Calculated properties

| compound | space group | system | functional | remark | result | observed |
|---|---|---|---|---|---|---|
| ZrTiSiGe | Pmm2 | - | DFT-PBEsol | - | lattice constant a 3.769 Å; lattice constant b 3.825 Å; lattice constant c 4.577 Å; density 6.036 g/cm³; mean distance to the nearest neighbour 2.685 Å | - |
| ZrSn3S6Te2 | Cm | - | PET-OMAD-S (machine-learned potential) | without LO-TO splitting | highest zone-center phonon 328 cm⁻¹ | - |
| RuIr3O8 | C2/m | +1.5% shear strain between [001] and [100] | DFT-r2SCAN | - | density of states within about 0.4 eV of the Fermi level 0.458 states/eV per atom; energy relative to the unstrained cell 1.651 meV/atom; shear stress 3.367 GPa | - |
| CdIn2GeO6 | P-6m2 | at p = 16 GPa | DFT-PBE | - | density of states within about 0.2 eV of the Fermi level 0.085 states/eV per atom | - |
| ordered AlP0.5As0.5 | R3m | +4.5% biaxial strain parallel to (0001), zero out-of-plane strain | RPBE | - | calculated smallest direct gap 1.394 eV | - |
| CoPtNi2Si4 | Pm | - | BLYP | - | formation energy -0.36 eV per atom | - |
| Pb2SSe | P4/nmm | -0.75% biaxial strain in the (001) plane | PET-MAD-S 1.6 (machine-learned potential) | - | volume 27.8 Å³ per atom | - |
| CoNiSi4 | P4/nmm | - | DFT-r2SCAN | - | density of states within about 0.4 eV of the Fermi level 0.188 states/eV per atom | - |
| tetragonal stannous oxide | - | - | rev-vdW-DF2 | - | lowest optical phonon at the zone centre (negative if imaginary) 111.2 cm⁻¹ | - |
| wurtzite CdS | P63mc | - | rev-vdW-DF2 | - | volume 26.2 Å³ per atom | volume 25.12 Å³/atom (diffraction) |
| WTiV2O8 | P2/m | - | DFT-PBE | - | volume 10.7 Å³ per atom | - |
| TiSiS2 | Pmm2 | +1.5% strain along the [100] axis, no transverse cell relaxation | PBE+D3(BJ) | - | mean distance to the nearest neighbour 2.455 Å; shortest distance from Ti to its first shell of neighbours 2.506 Å; longest distance from Ti to its first shell of neighbours 2.529 Å | - |